Calculated properties

When unstrained TiTe2 (P-3m1) is measured, the band gap is 0 eV (metallic, no gap). According to SCAN+rVV10, 1T-titanium ditelluride (#164) (strained +1.5% in shear between [1-100] and [11-20]) has a computed band gap of 0.0 eV.
According to LDA, AlInGaAsP2 (C2221) has an energy of mixing from In2GaAsP2 and Al2GaAsP2 in the I-4m2 structure of -1.622 meV/atom and a highest zone-centre vibration of the computed cell of 427.7 cm⁻¹.
At the r²SCAN level, AlCu2Si (#225) shows a density of 5.827 g/cm³, a mean distance to the nearest neighbour of 2.564 Å, a lattice constant a of 5.922 Å and a mean distance from the Cu site to its 8 nearest neighbours of 2.564 Å.
According to SevenNet-l3i5 (machine-learned potential), GaInFeMn (#47) (remark: doubtful: it relaxed to a cell whose proportions differ from the given one's by over 8%) has a volume of 15 Å³/atom.
According to PET-MAD-S 1.6 (machine-learned potential), Hf2BC (#38) has a formation energy of -0.6 eV/atom.
According to HSE06, PtNb (#123) has a density of states within about 0.2 eV of the Fermi level of 0.450 states/eV per atom and a mean Fermi velocity of 7.314 10⁵ m/s.
At the HSE06 level, MgRbH2F (#123) shows a computed band gap of 3.8 eV.
At the PBEsol level, In2LiNaSe4 (#82) (constrained to the NaLiGa2Se4 lattice) shows a static dielectric constant of 9.
At the LDA level, BaSbAsO6 (P312) shows a lowest optical phonon at the zone centre (negative if imaginary) of 98.92 cm⁻¹, a mean electronic relative permittivity of 3.571, a long-wavelength refractive index (mean over directions) of 1.890 and a birefringence (extraordinary less ordinary index) of -0.138.
At the HSE12s level, SnHf2N (#160) shows a density of states within about 0.2 eV of the Fermi level of 0.311 states/eV per atom and a mean Fermi velocity of 7.493 10⁵ m/s.
According to HSE06, LiGePSe (#160) has a volume of 21 Å³/atom.
According to PBEsol, Cd5PbTe3S3 (#1) (remark: doubtful) has a static dielectric constant of 13.